DFT results

Within evGW0@r2SCAN, ordered Ga$_{0.6}$Al$_{0.4}$As$_{0.2}$Sb$_{0.8}$ (Imm2, No. 44) (-1.5% [010] uniaxial strain) is found to have a calculated smallest direct gap of 1.211 eV.
Within PET-OMAD-S (machine-learned potential), Zr$_2$GaN (P6$_3$/mmc, No. 194) (remark: without LO-TO splitting) is found to have a highest zone-center phonon of 539 cm⁻¹.
ordered Sc$_{0.25}$In$_{0.25}$Al$_{0.5}$N (C2/m, No. 12) was studied in PBEsol, where its bulk modulus equals 223 GPa.
BaMg2Sb2 (I4/mmm) was studied in r2SCAN, where its volume equals 31.0 Å³ per atom. When BaMg2Sb2 (P-3m1) is measured, the volume is 31.92 Å³/atom (diffraction).